First-principles data

Ca₄PbTe₅ (I4/mmm, No. 139) was studied in DFT (r2SCAN), where its static dielectric constant equals 26. β-gallium oxide (C2/m, No. 12) (-1% (001) biaxial strain) was studied in DFT (PBEsol), where its volume equals 10 Å³/atom. As measured, unstrained Ga2O3 (C2/m) has a volume of 10.44 Å³/atom (273 K, diffraction). Within DFT (PBEsol), TaMo₃Au₂ (Amm2, No. 38) is found to have a volume of 16 Å³/atom. Au₂HgSiS₃Te (Cm, No. 8) was studied in hybrid DFT (HSE06), where its mean distance from the Au site to its 4 nearest neighbours equals 2.691 Å. Within DFT (r2SCAN), La6MoO12 (R-3) (-0.75% biaxial strain in the (10-10) plane) is found to have a static dielectric constant of 30. LaCoSn₅ (P4/mmm, No. 123) was studied in DFT (PBEsol), where its density equals 8.084 g/cm³, its mean distance to the nearest neighbour equals 2.869 Å, its lattice constant a equals 4.594 Å, its lattice constant c equals 7.702 Å and its mean distance from the Sn site to its first shell of neighbours equals 3.039 Å. NbV₂C₂ (R3̄m, No. 166) was studied in hybrid DFT (HSE06), where its volume equals 11 Å³/atom. Within AM05, YSc2GaN (P4/mmm) is found to have a computed band gap of 0.0 eV. Within hybrid DFT (HSE06), Al₂B₅N₆P (R3m, No. 160) (+3% biaxial (0001) strain at constant perpendicular cell length) is found to have a computed smallest direct gap of 2.171 eV, an energy relative to the unstrained cell of 27.83 meV/atom and a mean in-plane stress, positive in tension of 17.54 GPa. chalcopyrite zinc germanium phosphide (I4̄2d, No. 122) (-1% (110) biaxial strain) was studied in DFT (r2SCAN), where its volume equals 20 Å³/atom. When unstrained ZnGeP2 (I-42d) is measured, the volume is 20.05 Å³/atom (diffraction). Within hybrid DFT (HSE06), AuAg₂ (C2/m, No. 12) (-0.75% (001) biaxial strain) is found to have a density of states within about 0.2 eV of the Fermi level of 0.221 states/eV per atom, an energy relative to the unstrained cell of 0.973 meV/atom and a mean in-plane stress, positive in tension of -1.216 GPa. Within DFT (PBEsol), BaZrP₂ (R3̄m, No. 166) is found to have a formation energy of -1.2 eV/atom.